DFT results

A 2D form of rhombohedral WSSe [R3m, no. 160] (3-layer slab) was studied in HSE06@PBE (remark: doubtful), where its ionization potential (IP) equals 3.72 eV.
Within DFT (PBE), a 2D form of MnP2SnSe6 is found to have a conduction band minimum below the vacuum level of 4.09 eV.
Within SevenNet-l3i5 (machine-learned potential), trigonal TiSi3O8 [P3m1, no. 156] is found to have an E_form of -2.83 eV/atom.
Within WC, FeB-type TiSi (remark: doubtful: it includes the strain energy of another functional's geometry) is found to have an E_form of -0.84 eV/atom. Experiment gives it a formation enthalpy of -145 kJ/mol, or -0.752 eV/atom (direct reaction calorimetry).
Within r2SCAN meta-GGA, hexagonal VN [P63/mmc, no. 194] is found to have a unit-cell edge length a of 2.758 Å and a cell length c of 5.157 Å.
hexagonal HfZr3Nb4N8 [P-6m2, no. 187] was studied in DFT (PBEsol), where its crystallographic density Dx equals 8.827 g/cm3, its mean distance to the closest neighbouring atom equals 2.211 Å, its unit-cell edge length a equals 6.078 Å, its cell length c equals 5.502 Å, its average distance between Zr and its 6 nearest neighbours equals 2.268 Å and its average distance between Hf and its 6 nearest neighbours equals 2.248 Å.
The P(Se) defect in rhombohedral BaMgSe2 [R-3m, no. 166] (substitution level 1/14) was studied in PET-OMat-S (machine-learned potential), where its ΔE_sub equals 2.47 eV.
Within DFT (PBE), trigonal Cd3Zn3S4Se2 [P3m1, no. 156] is found to have a calculated largest gap near EF of 0.676 eV and a calculated energy gap between occupied and unoccupied states of 0.676 eV.